First-principles data

| formula | space group | system | functional | remark | result | experimental value |
|---|---|---|---|---|---|---|
| GaAlO₃ | Pm3̄m | constrained to the InAlO₃ lattice | MACE-MPA-0 (machine-learned potential) | - | polycrystalline P-wave velocity 7.170 km s⁻¹; isotropic aggregate VS 3.895 km s⁻¹; θD from the mean sound velocity 592.4 K | - |
| CoCu₂Al | Immm | +1.5% (001) biaxial strain | EAM (force field) | - | mean atomic volume 13.1 Å³ per atom | - |
| ZrS₂ (zirconium disulphide) | Pca2₁ | [100] axis strained uniaxially by -1.5% | GFN1-xTB (tight binding) | - | harmonic average of the effective mass of holes over crystal directions 0.772 m0; energy relative to the unstrained structure 1.415 meV per atom; uniaxial stress (tension positive) -1.474 GPa | - |
| CdMgSSe | Pmm2 | - | PBE | - | shear modulus (VRH average) 16.85 GPa; Hill Young's modulus EH 45.41 GPa; Poisson's ratio from the Hill-averaged bulk and shear moduli 0.347; polycrystalline P-wave velocity 4.292 km s⁻¹; isotropic aggregate VS 2.077 km s⁻¹ | - |
| TiC (titanium(IV) carbide) | F4̄3m | constrained to the SnC lattice | PBEsol | - | mean nearest-neighbour (NN) spacing 2.180 angstrom; average of the 4 shortest interatomic distances from the Ti site 2.180 angstrom | - |
| Ag2SiTeO6 | R3 | +3.6% biaxial strain in the (0001) plane | LDA | doubtful | energy relative to the unstrained structure 25.63 meV per atom | - |
| PbZrO₃ (lead(II) zirconate) | Amm2 | at 6 GPa | HSE06 | - | theoretical minimum direct band gap 3.908 eV | - |
| Mg₂ZrGeO₆ | R3 | - | PBE | - | electron effective mass 0.54 m0 | - |
| Li2BeSiO4 | C2221 | -0.5% biaxial strain in the (001) plane | PBEsol | - | length of lattice vector a 6.825 angstrom; b-axis lattice constant 6.886 angstrom; c 6.141 angstrom; mass density 2.646 g/cm³; mean nearest-neighbour (NN) spacing 1.708 angstrom; distance from silicon to the closest atom in its first coordination shell 1.635 angstrom | unstrained Li2BeSiO4 (liberite, Pc): density 2.688 g/cm³ |
| NiCuAl₂ | Cm | - | PBE | - | wavenumber of the lowest-lying optical phonon at the Brillouin zone centre (negative if imaginary) 124.0 cm^-1 | - |
| Li₂H₂SbCl | Pm | at 7.5 GPa | PET-OMat-S (machine-learned potential) | - | mean atomic volume 12.9 Å³ per atom | - |
| La₂Ni₂In | Pbam | - | PBE | - | length of lattice vector a 7.623 angstrom; b-axis lattice constant 15.52 angstrom; c 3.891 angstrom | - |
| paraelectric lithium metaniobate | - | -3% (112̄0) biaxial strain | HSE06@PBE | - | theoretical bandgap energy 4.44 eV | unstrained LiNbO3 (R3c): optical gap 3.72 eV (single crystal, nominally pure, congruent composition (Li-deficient), optical transmission edge) |
| ZnGe₂Sn₃O₆ | P4mm | - | HSE06@PBE | - | theoretical minimum direct band gap 2.684 eV | - |
| SnGeSe₂ | Pmc2₁ | - | LDA | - | theoretical bandgap energy 0.53 eV | - |
| GeSi₂N₄ | P2₁/m | - | HSE06@PBE | - | theoretical minimum direct band gap 5.428 eV | - |
| CsRbPtI₆ | F4̄3m | - | LDA | - | theoretical bandgap energy 0.35 eV | - |
| Au₃Sb | Pmm2 | - | r2SCAN | doubtful: it relaxed to a cell whose proportions differ from the given one's by over 8% | average DOS within approximately ±0.2 eV of the Fermi level 0.326 states/eV per atom; Fermi-surface average of vF 8.331 10⁵ m/s | - |
| B2 TmMg | Pm3̄m | - | RPBE | - | magnetic moment 0.79 μB per atom | - |
| ScAlO₃ (scandium orthoaluminate) | R3m | - | vdW-DF2 | - | C33 267.4 GPa; C44 114.7 GPa; Poisson's ratio from the Hill-averaged bulk and shear moduli 0.274; polycrystalline P-wave velocity 9.093 km s⁻¹; isotropic aggregate VS 5.078 km s⁻¹; θD from the mean sound velocity 754.4 K | ScAlO3 (Pnma): transverse speed of sound 4.86 km/s (polycrystal, bulk density 4.15 g/cm3); ScAlO3 (perovskite, Pnma): longitudinal speed of sound 10.08 km/s (isotropic aggregate) |
| Li2SrGa2 | I4/mmm | - | PBE | - | B0 30 GPa | - |
| CuAlSiSe₄ | I4̄ | +3% (001) biaxial strain | PET-OMat-S (machine-learned potential) | - | energy relative to the unstrained structure 7.507 meV per atom; mean in-plane stress (negative in compression) 1.618 GPa | - |
| La₂AuGe₃Si₃ | Amm2 | at 1 GPa | PBEsol | - | average DOS within approximately ±0.2 eV of the Fermi level 0.266 states/eV per atom | - |
| In2S3 | R-3m | +1.5% biaxial strain in the (0001) plane, other dimensions held | LDA | - | wavenumber of the lowest-lying optical phonon at the Brillouin zone centre (negative if imaginary) -99.84 cm^-1 | - |
| Fe₇O₈ | R3̄m | [0001] axis strained uniaxially by -4.5% | PET-OMat-S (machine-learned potential) | doubtful | energy relative to the unstrained structure 9.241 meV per atom; uniaxial stress (tension positive) -6.076 GPa | - |
| In₂PCl | R3m | - | PET-OMAD-S+D3(BJ) (machine-learned potential) | - | B0 26 GPa | - |
| Li2CdSnS4 | Pmn21 | +2.4% biaxial strain in the (001) plane | PBEsol | - | length of lattice vector a 8.132 angstrom; b-axis lattice constant 7.101 angstrom; c 6.376 angstrom; mass density 3.367 g/cm³; mean nearest-neighbour (NN) spacing 2.430 angstrom; distance from lithium to the closest atom in its first coordination shell 2.423 angstrom | Li2CdSnS4 (Pmn21): a = 7.955, b = 6.968, c = 6.489 Å (296 K, diffraction, on the paper's own axes) |
| SrTiGa₄ | P6/mmm | - | PET-OMat-S (machine-learned potential) | - | mean atomic volume 21.0 Å³ per atom | - |
| 8H-zinc monosulfide | - | -1.5% (101̄0) biaxial strain | RPBE+D3 | - | harmonic average of the effective mass of holes over crystal directions 0.415 m0 | unstrained ZnS (phase not stated): hole mass 0.58 m_e |
| LaPbAlNbO6 | F-43m | -3% biaxial strain in the (001) plane | r2SCAN | - | mean atomic volume 11.7 Å³ per atom | - |
| La₂SnN₂S₂ | P6̄m2 | - | revPBE+D3(BJ) | - | mean atomic volume 20.5 Å³ per atom | - |
| CuPt-ordered In2SbAs | R3m | - | PBEsol | doubtful | average DOS within approximately ±0.2 eV of the Fermi level 0.036 states/eV per atom | - |